First-principles data

As measured, YS (Fm-3m) has a volume of 20.65 Å³/atom (diffraction).
Task: estimate the DFT-PBE result for rock-salt YS in Fm-3m.
Answer: volume 21.1 Å³/atom

Q: What does PET-OMAD-S (machine-learned potential) give for Ga₄As₃N in P4̄3m, #215?
A: The volume is 19.4 Å³/atom.

Task: estimate the DFT-r2SCAN result for the (001) surface of Cs3HF2 in Immm (6.4 Å film).
Answer: computed energy band gap 3.35 eV

Task: estimate the PBE+D3(BJ) result for a sheet of HfTiS2Se2 in Pm (1 layer).
Answer: VBM depth below vacuum 5.48 eV